Computed values

trigonal NbWSSe3 (P3m1), ε_biax = -1% in the (0001) plane
functional: GFN1-xTB (tight binding)
remark: doubtful: it relaxed to a cell whose proportions differ from the given one's by over 8%
average volume per atom: 18 Å^3/atom

rhombohedral CdZnSe2 (R3m), ε_biax = +1% in the (0001) plane
functional: RPBE
average volume per atom: 28 Å^3/atom

rhombohedral Ga2Al3As5 (R3m)
functional: DFT-LDA
average volume per atom: 22 Å^3/atom

rhombohedral MgZnO2 (R-3m), ε_biax = -4.5% in the (0001) plane
functional: rigid-ion Morse (force field)
average volume per atom: 9 Å^3/atom

CdSc2S4 (I-4)
functional: GGA-PBE
average volume per atom: 28 Å^3/atom

TiRuO3 (R3c)
functional: MACE-MPA-0 (machine-learned potential)
average volume per atom: 10 Å^3/atom

HfTi2VO8 (Pmmm), -2% uniaxial strain along [001]
functional: CHGNet 0.3.0 (machine-learned potential)
average volume per atom: 11 Å^3/atom

tetragonal ZrNbN2 (P4/mmm)
functional: GGA-PBE
average volume per atom: 11 Å^3/atom

orthorhombic TaNbO5 (Pmn21), ε_biax = +3% in the (001) plane
functional: GGA-PBEsol
average volume per atom: 14 Å^3/atom

α-CdSO4 (Pmn21), +3% biaxial strain in the (001) plane
functional: AM05
average volume per atom: 13 Å^3/atom
lab value: unstrained CdSO4 (Pmn21): volume 12.12 Å³/atom (diffraction)

tetragonal HfZrSi2O8 (I-4), uniaxial strain ∥ [001]: -2%
functional: PET-MAD-S 1.6 (machine-learned potential)
average volume per atom: 10 Å^3/atom

Hf2TiSiO8 (I-4m2)
functional: PET-OMAD-S (machine-learned potential)
average volume per atom: 11 Å^3/atom

rock salt hafnium(IV) carbide, at p = 20 GPa
functional: GGA-PBEsol
average volume per atom: 11 Å^3/atom

hexagonal Ni2AsSb (P-6m2), at p = 4 GPa
functional: MACE-MPA-0 (machine-learned potential)
average volume per atom: 16 Å^3/atom

rutile titanium(IV) oxide (P42/mnm), ε_biax = +2.25% in the (001) plane
functional: WC
average volume per atom: 11 Å^3/atom
lab value: unstrained TiO2 (P42/mnm): volume 10.40 Å³/atom (diffraction)

orthorhombic MgZn2S2Te (Imm2)
functional: GGA-PBE
average volume per atom: 24 Å^3/atom